DFT results

compound  space group  case  theory  remark  result  measured
Ag  Fm-3m  -  WC  doubtful  density of states within about 0.4 eV of the Fermi level 0.288 states/eV per atom  -
Ti5Te4  I4/m  (001) face, film thickness 7.4 Å  PET-OMat-S (machine-learned potential)  -  surface energy 1.0 J/m2  -
Pt3Pd2Ni3Si4  Pm  point defect As_{Si} (next to 2 Ni, 1 Pd and 4 Pt), 1/8 substitution  DFT (PBE)  -  substitution energy 1.3 eV  -
CdPb  P-6m2  -  WC  -  density of states within about 0.2 eV of the Fermi level 0.452 states/eV per atom  -
ScNbSi  Fmmm  -  PET-OMAD-S (machine-learned potential)  -  formation energy -0.7 eV/atom  -
PtTe  R-3m  neutral N interstitial, 28-atom cell, Te-rich  vdW-DF-cx  doubtful: it includes the strain energy of another functional's geometry  formation energy 2.8 eV  -
Ti3Fe5  Im-3m  -  DFT (PBE)  doubtful: it includes the strain energy of another functional's geometry  formation energy -0.3 eV/atom  -
ZnSnSb2  I-42d  (110) surface, 6.7 Å film  DFT (PBEsol)  -  surface energy 0.6 J/m2  -
ZnSnO3  C2/m  (100) face, film thickness 10.4 Å  MS2  -  electron affinity 5.1 eV  -
ZrSn3Si4S2O14  Pm  -  SCAN  doubtful: it includes the strain energy of another functional's geometry  energy of mixing from Zr2Si2SO7 and Sn2Si2SO7 in the Cm structure -13.82 meV/atom  -
InGa2AlO6  R3  -  DFT-LDA  -  calculated band gap 2.9 eV  -
W3MoSe3Te5  Pm  point defect As_{Se} (site 1 of 3), 1/6 substitution  optB88-vdW  doubtful: it includes the strain energy of another functional's geometry  substitution energy 1.2 eV  -
WMo2S6  Cm  sheet, 2 layers  HSE06@PBE  doubtful  ionization energy 5.5 eV  -
Au2P3  C2/m  -  DFT (PBE)  -  lattice constant a 5.947 Å; lattice constant b 14.64 Å; lattice constant c 4.774 Å  a = 5.863, b = 14.439, c = 4.674 Å (X-ray diffraction, on the paper's own axes)
3R-MoSSe  R3m  sheet, 1 layer  PBE+D3(BJ)  -  cleavage energy 0.6 J/m2  -
WGeSi  C2/m  (001) face, film thickness 12.2 Å  DFT (PBE)  -  mean distance to the nearest neighbour 2.613 Å; distance between the film's outermost nuclei 11.09 Å; shortest distance between two atoms 2.546 Å  -